r2SCAN-L predicts that Cu<sub>2</sub>HgS<sub>4</sub>Sn in I-42m ((001) plane strained biaxially by -1%) has a volume of 21.5 Å³ per atom. TPSS predicts that KO<sub>8</sub>P<sub>3</sub> in C2/m has a computed band gap of 4.85 eV. PBEsol gives Cs<sub>2</sub>HKO<sub>8</sub>Se<sub>2</sub> in C2/m (remark: doubtful) a hole mass (harmonic mean over directions) of 5.162 m_e. mBEEF predicts that C<sub>5</sub>H<sub>9</sub>NO<sub>3</sub>S in P1 (4.5 GPa) has a computed band gap of 4.43 eV. MACE-MPA-0 (machine-learned potential) gives Br<sub>12</sub>CrCs<sub>4</sub>Sn in R-3m a shear modulus (Hill average) of 4.71 GPa, a Young's modulus (Hill average) of 11.80 GPa, an elastic constant C11 of 15.91 GPa, an elastic constant C12 of 6.13 GPa, an elastic constant C13 of 3.83 GPa and an elastic constant C33 of 13.08 GPa. PBEsol+D3(BJ) predicts that C<sub>3</sub>H<sub>6</sub>N<sub>6</sub>O<sub>5</sub> in P2<sub>1</sub>/c (remark: doubtful) has a hole mass (harmonic mean over directions) of 7.846 m_e. r2SCAN predicts that HfSn<sub>2</sub>Ti<sub>3</sub> in P-6m2 has a lattice constant a of 4.825 Å, a lattice constant c of 5.701 Å, a density of 8.085 g/cm³ and a mean distance to the nearest neighbour of 2.801 Å. rev-vdW-DF2 gives TiS3 in P21/m (+4.5% shear strain between [010] and [001]) (remark: doubtful: the gap is so narrow that the bands may be inverted) a hole mass (harmonic mean over directions) of 0.683 m_e. Experiment gives unstrained TiS3 (P21/m) a hole mass of 0.95 m_e (along b, nano-ARPES). HSE06 predicts that GeSc<sub>2</sub>Te in P-3m1 (remark: doubtful: it includes the strain energy of another functional's geometry) has an energy relative to the P63/mmc order of 178.0 meV/atom. r2SCAN gives AgS<sub>3</sub>SnTl in Cmcm ((001) plane strained biaxially by -0.8%) a volume of 23.8 Å³ per atom. PBEsol+SOC gives CoMnSn<sub>2</sub> in P6/mmm (collinear up-up-down state) a computed band gap of 0.00 eV. PET-OMat-S (machine-learned potential) predicts that Mo<sub>3</sub>Nb<sub>4</sub>Ru<sub>2</sub> in P-3m1 (remark: without LO-TO splitting) has a highest zone-center phonon of 226 cm⁻¹. SCAN+rVV10 gives Au<sub>3</sub>CuLa<sub>2</sub>Sb<sub>4</sub> in P-4m2 (remark: doubtful: it includes the strain energy of another functional's geometry) a formation energy of -0.66 eV per atom. HSE06+D3 gives C8H12O4 in P-1 a computed band gap of 5.03 eV. optB88-vdW gives AuIn<sub>2</sub>Ni<sub>5</sub> in I4/mmm a density of states within about 0.2 eV of the Fermi level of 0.942 states/eV per atom and a largest spin moment on one atom of 0.122 μB. SCAN gives Sr2PdAg in P4/mmm a formation energy of -0.43 eV per atom. PBEsol predicts that Te<sub>4</sub>Ti<sub>3</sub> in C2/m has a density of 6.749 g/cm³, a mean distance to the nearest neighbour of 2.727 Å, a lattice constant a of 14.14 Å, a lattice constant b of 3.733 Å, a lattice constant c of 6.964 Å and a β of the conventional cell of 118.9 °. HSE06 gives BiO2 in C2/c (+2% biaxial strain in the (001) plane) a computed band gap of 2.12 eV. Measurements on unstrained BiO2 (C2/c) find an optical gap of 2.0 eV (at an unstated temperature). sX-LDA gives Cd<sub>2</sub>InO<sub>6</sub>Sb in R3 (+0.75% [0001] uniaxial strain) a computed band gap of 2.22 eV. r2SCAN-L predicts that Cr<sub>3</sub>V<sub>2</sub> in I4/mmm has a density of states within about 0.2 eV of the Fermi level of 0.681 states/eV per atom. PBEsol gives NpSbTe in P4/nmm a computed band gap of 0.00 eV. PBEsol predicts that LuSeO3F in P-1 (-1% biaxial strain in the (001) plane) has a hole mass (harmonic mean over directions) of 1.940 m_e. HSE06 predicts that CaFeOSe in P2<sub>1</sub> has a volume of 19.3 Å³ per atom. HSE06+D3 gives HgN3 in P21/c (at 1 GPa) a computed smallest direct gap of 3.443 eV.